{"formula": "MgAl2O4 spinel", "sg": "Fd-3m", "experiment": "longitudinal speed of sound = 9.82 km/s (Voigt-Reuss-Hill average of measured elastic constants), transverse speed of sound = 5.522 km/s (spinel, single crystal, 298 K, natural spinel disordered by heat treatment, isotropic average from single-crystal elastic constants, resonant ultrasound), Debye temperature = 887 K (spinel, from elastic constants)", "xc": "optB86b-vdW", "longitudinal sound speed c_l [km s⁻¹]": 9.55, "transverse elastic wave velocity [km s⁻¹]": 5.31, "Debye characteristic temperature [K]": 815}
{"formula": "HfRh", "sg": "Pm-3m", "experiment": "HfRh (phase not stated): Debye temperature = 270 K (calorimetric, annealed 3 h at 1600 °C, low-temperature specific heat)", "xc": "vdW-DF2", "longitudinal sound speed c_l [km s⁻¹]": 3.88, "transverse elastic wave velocity [km s⁻¹]": 1.40, "Debye characteristic temperature [K]": 174}